Computed values

Mg₃Hg₂S₄Se [R3m] | DFT-PBEsol (remark: without LO-TO splitting) | highest phonon wavenumber at q = 0 (without LO–TO splitting): 360 cm^-1
tin dioxide (SnO₂) [Ama2] | DFT-PBEsol (remark: without LO-TO splitting) | highest phonon wavenumber at q = 0 (without LO–TO splitting): 810 cm^-1 [measured: SnO2 (rutile, P42/mnm): highest zone-centre phonon 779.5 cm⁻¹ (powder, 80 K, Raman spectroscopy)]
InAl4P2N3 [R3m] | PET-OMat-S (machine-learned potential) (remark: without LO-TO splitting) | highest phonon wavenumber at q = 0 (without LO–TO splitting): 726 cm^-1
K2SiCl6 [Fm-3m] | N12 (remark: without LO-TO splitting) | highest phonon wavenumber at q = 0 (without LO–TO splitting): 422 cm^-1
chalcopyrite copper indium diselenide, ε_biax = +2.4% in the (110) plane, all other strains zero | DFT-PBEsol (remark: without LO-TO splitting) | highest phonon wavenumber at q = 0 (without LO–TO splitting): 194 cm^-1 [measured: unstrained CuInSe2 (I-42d): highest zone-centre phonon 212 cm⁻¹ (unpolarised far-infrared reflectivity)]
Al₅RuTi₂ [Cmmm] | DFT-PBEsol (remark: without LO-TO splitting) | highest phonon wavenumber at q = 0 (without LO–TO splitting): 373 cm^-1
Ir₃Fe [I4/mmm] | DFT (r2SCAN) (remark: without LO-TO splitting) | highest phonon wavenumber at q = 0 (without LO–TO splitting): 214 cm^-1
B2 ZnY [Pm-3m] | PET-OMAD-S (machine-learned potential) (remark: without LO-TO splitting) | highest phonon wavenumber at q = 0 (without LO–TO splitting): 148 cm^-1
LaMnSbO6 [P312], -3% biaxial strain in the (10-10) plane, other dimensions held | DFT (r2SCAN) (remark: without LO-TO splitting) | highest phonon wavenumber at q = 0 (without LO–TO splitting): 736 cm^-1
Al₃Ta₄ [P6/mmm] | PET-MAD-S 1.6 (machine-learned potential) (remark: without LO-TO splitting) | highest phonon wavenumber at q = 0 (without LO–TO splitting): 537 cm^-1
hexagonal tungsten disilicide [P6₂22], +1.6% [112̄0] uniaxial strain | DFT (r2SCAN) (remark: without LO-TO splitting) | highest phonon wavenumber at q = 0 (without LO–TO splitting): 424 cm^-1 [measured: WSi2 (I4/mmm): highest zone-centre phonon 450 cm⁻¹ (film, Raman scattering)]
AlSc₇N₈ [I4/mmm] | DFT (r2SCAN) (remark: without LO-TO splitting) | highest phonon wavenumber at q = 0 (without LO–TO splitting): 685 cm^-1
Ta₂SrS₅O [Cm], +2% [001] uniaxial strain, lateral dimensions fixed | DFT-PBEsol (remark: without LO-TO splitting) | highest phonon wavenumber at q = 0 (without LO–TO splitting): 549 cm^-1
PdTiZr [P4/nmm] | hybrid DFT (HSE06) (remark: without LO-TO splitting) | highest phonon wavenumber at q = 0 (without LO–TO splitting): 300 cm^-1
Ba2TlSbO6 [I4/m] | HSE12s+SOC (remark: without LO-TO splitting) | highest phonon wavenumber at q = 0 (without LO–TO splitting): 762 cm^-1
MgZn2O3 [Imm2] | DFT (r2SCAN) (remark: without LO-TO splitting) | highest phonon wavenumber at q = 0 (without LO–TO splitting): 545 cm^-1